Compound, Symmetry, Case, experiment, Method, Result
CdHgTe2, "P3m1, no. 156", "+2% biaxial strain in the (0001) plane, other dimensions held", -, DFT (LDA), ΔE vs. the undeformed cell 8.374 meV/atom; average in-plane stress (σxx + σyy)/2 (tensile > 0) 1.895 GPa
Al3BSb2As2, "Pmm2, no. 25", -, -, DFT (PBE), bulk modulus K 65 GPa
monoclinic Na3YCl6, P21/c, -, "volume = 25.23 Å³/atom (293 K, diffraction)", PET-OMat-S (machine-learned potential), mean atomic volume 26.2 Å^3/atom
Ag3As, "P6_3cm, no. 185", "+4.5% biaxial strain in the (0001) plane, other dimensions held", -, DFT (PBEsol), nearest-neighbor distance averaged over all atoms 2.719 Å; shortest As–X distance (X in the first shell) 2.685 Å; maximum first-shell bond length around arsenic 3.439 Å